First-principles data

Formula; Space group; System; Method; Remark; Result; experiment
TiMo; Cmmm; under uniaxial strain of -1.6% in the [010] direction; r2SCAN; -; "mean density of states in a window of roughly ±0.2 eV centred on EF 1.194 states/eV per atom; avg. Fermi velocity vF 4.419 10⁵ m/s"; -
ScTi₆Nb; P-6m2; sheared by +4.5% between the [1-100] and [0001] axes; PBEsol; -; "mean density of states in a window of roughly ±0.2 eV centred on EF 1.129 states/eV per atom; elastic strain energy 3.831 meV atom⁻¹; shear stress σs 1.526 GPa"; -
Ru₄IrNi₃; Fmm2; biaxially strained by -3% in the (010) plane, cell otherwise fixed; PBE; -; mean density of states in a window of roughly ±0.2 eV centred on EF 1.244 states/eV per atom; -
bcc columbium; -; -; PBEsol; -; "mean density of states in a window of roughly ±0.2 eV centred on EF 1.465 states/eV per atom; avg. Fermi velocity vF 5.763 10⁵ m/s"; -
δ2-molybdenum mononitride; -; -; PBEsol; -; "mean density of states in a window of roughly ±0.2 eV centred on EF 0.481 states/eV per atom; avg. Fermi velocity vF 6.802 10⁵ m/s"; -
VSnS₄; P2/m; -; rVV10; -; "mean density of states in a window of roughly ±0.2 eV centred on EF 0.458 states/eV per atom; spin polarisation near the Fermi level 59.07 %; largest atomic spin magnetic moment 0.790 μ_B"; -
NiZnSe2; R-3m; -2.4% biaxial strain in the (0001) plane, other dimensions held; PBEsol; -; "mean density of states in a window of roughly ±0.2 eV centred on EF 0.535 states/eV per atom; avg. Fermi velocity vF 5.662 10⁵ m/s; elastic strain energy 14.20 meV atom⁻¹; direction-averaged in-plane stress σip (positive for tension) -6.068 GPa"; -
Sn₂PbSi; P-4m2; lattice parameters set to Sn₂GeSi values; TPSS; doubtful; mean density of states in a window of roughly ±0.2 eV centred on EF 0.076 states/eV per atom; -
Li₃Al₂; R-3m; biaxial ε∥ = +2.4%, (11-20) plane; PBE; -; "mean density of states in a window of roughly ±0.2 eV centred on EF 0.200 states/eV per atom; elastic strain energy 5.248 meV atom⁻¹; direction-averaged in-plane stress σip (positive for tension) 2.215 GPa"; -
Ni₂InSb; Pmn2₁; -; PBEsol; doubtful: the k-mesh, or the interpolation on it, may be too coarse; mean density of states in a window of roughly ±0.2 eV centred on EF 0.380 states/eV per atom; -
Hf3ZrN4; Cmmm; -1.5% biaxial strain in the (001) plane; PBE; -; mean density of states in a window of roughly ±0.2 eV centred on EF 0.276 states/eV per atom; -
Fe₂IrPt₃Ni₂; Pmmm; -; PBE; -; "mean density of states in a window of roughly ±0.2 eV centred on EF 0.834 states/eV per atom; spin polarisation near the Fermi level -19.07 %; largest atomic spin magnetic moment 3.099 μ_B"; -
Pt5Ga3; Cmmm; -; PBE; -; mean density of states in a window of roughly ±0.2 eV centred on EF 0.345 states/eV per atom; -
InBNAs; P3m1; at 1 GPa; r2SCAN+rVV10; -; mean density of states in a window of roughly ±0.2 eV centred on EF 0.356 states/eV per atom; -
rock-salt vanadium(IV) carbide; -; -; PW91; -; "mean density of states in a window of roughly ±0.2 eV centred on EF 0.550 states/eV per atom; avg. Fermi velocity vF 4.751 10⁵ m/s"; -
L10 iron palladium; -; -; r2SCAN; -; "mean density of states in a window of roughly ±0.2 eV centred on EF 0.617 states/eV per atom; avg. Fermi velocity vF 5.030 10⁵ m/s; spin polarisation near the Fermi level -59.79 %; largest atomic spin magnetic moment 3.226 μ_B"; ordered moment = 3.01 μB (for Fe, extrapolated from room temperature to 0 K, by neutron diffraction)
Ge₂Ga₂Se₅; P-3m1; -; SCAN; -; mean density of states in a window of roughly ±0.2 eV centred on EF 0.147 states/eV per atom; -
RuNiGaAl; P4mm; biaxially strained by -3% in the (001) plane, cell otherwise fixed; PBE; -; "mean density of states in a window of roughly ±0.2 eV centred on EF 0.339 states/eV per atom; avg. Fermi velocity vF 5.467 10⁵ m/s"; -
CuSbS₂ (copper antimony disulphide); R3m; -; PBEsol; -; "mean density of states in a window of roughly ±0.2 eV centred on EF 0.553 states/eV per atom; avg. Fermi velocity vF 4.783 10⁵ m/s"; -
NbTeSe; -; sheet; PBEsol; -; mean density of states in a window of roughly ±0.2 eV centred on EF 0.927 states/eV per atom; -
CdZnO2; P4mm; on the lattice of SnZnO2; r2SCAN; -; "mean density of states in a window of roughly ±0.2 eV centred on EF 0.177 states/eV per atom; avg. Fermi velocity vF 4.883 10⁵ m/s"; -
CSi7; R3; -; PBE; -; mean density of states in a window of roughly ±0.2 eV centred on EF 0.125 states/eV per atom; -
Ge₂Ga₂Te₅; P-3m1; -; LDA+SOC; -; mean density of states in a window of roughly ±0.2 eV centred on EF 0.397 states/eV per atom; -
Cd₂AsI; P-6m2; -; PBE; -; "mean density of states in a window of roughly ±0.2 eV centred on EF 0.226 states/eV per atom; avg. Fermi velocity vF 4.746 10⁵ m/s"; -